{"compound": "VPbO2", "space_group": "R-3m", "system": "+3% uniaxial strain along [1-100], other dimensions held", "method": "CHGNet 0.3.0 (machine-learned potential)", "energy relative to the unstrained cell [meV/atom]": 3.314, "uniaxial stress, positive in tension [GPa]": 2.952}
{"compound": "La2YFe3Si6", "space_group": "C2/m", "system": "shear strain of +2.25% between the [100] and [010] directions", "method": "DFT (PBEsol)", "calculated band gap [eV]": 0.00}
{"compound": "Ag2POF5", "space_group": "Imm2", "method": "PBEsol+D3(BJ)", "calculated smallest direct gap [eV]": 1.903}
{"compound": "ZrAg5", "space_group": "Cmmm", "method": "DFT (PBEsol)", "remark": "without LO-TO splitting", "highest zone-center phonon [cm⁻¹]": 174}
{"compound": "CsMg4PAs2", "space_group": "P4/mmm", "system": "at 4.5 GPa", "method": "vdW-DF-cx", "volume [Å³ per atom]": 23.3}
{"compound": "YAsTe", "space_group": "P4/nmm", "method": "AM05", "volume [Å³ per atom]": 24.1}
{"compound": "D019 MoIr3", "system": "biaxial ε_∥ = +1.5%, (0001) plane", "method": "HISS", "volume [Å³ per atom]": 14.3, "expt.": "unstrained MoIr3 (P63/mmc): volume = 14.29 Å³/atom (diffraction)"}
{"compound": "CaMgTl2Cl6", "space_group": "R-3", "method": "HSE06 hybrid DFT", "formation energy [eV per atom]": -1.81}
{"compound": "AgCuPbSiTe4", "space_group": "I-4", "method": "HSEsol", "calculated band gap [eV]": 0.81}
{"compound": "Li2SnSSe2", "space_group": "Imm2", "method": "r2SCAN meta-GGA", "volume [Å³ per atom]": 24.3}
{"compound": "hexagonal WSi2", "space_group": "P6222", "system": "+1% biaxial strain in the (10-10) plane", "method": "r2SCAN meta-GGA", "lowest optical phonon at the zone centre (negative if imaginary) [cm⁻¹]": 155.5}
{"compound": "Sr2OIBr", "space_group": "Ima2", "method": "WC", "volume [Å³ per atom]": 28.8}